First-principles data

Fe6GaN2Ni (space group Fm-3m, No. 225) by r2SCAN => volume 10.8 Å³ per atom
F3Nb2O3 (space group R-3m, No. 166) by r2SCAN => volume 15.6 Å³ per atom
AlTe2Zr6 (space group P-62m, No. 189) by r2SCAN => volume 22.1 Å³ per atom
Ag12AlMg3 (space group P4/mmm, No. 123) by r2SCAN => volume 17.3 Å³ per atom
Sc2RuAu (space group P4/mmm) by r2SCAN => volume 17.7 Å³ per atom
AgMg3Rh2 (space group Cmmm, No. 65) by r2SCAN => volume 15.6 Å³ per atom
P2S6U (space group P4_2/m, No. 84) by r2SCAN+rVV10 => volume 25.3 Å³ per atom
AuScSn (space group P6_3mc, No. 186) by r2SCAN => volume 21.5 Å³ per atom [lab value: AuScSn (F-43m): volume 22.04 Å³/atom (diffraction)]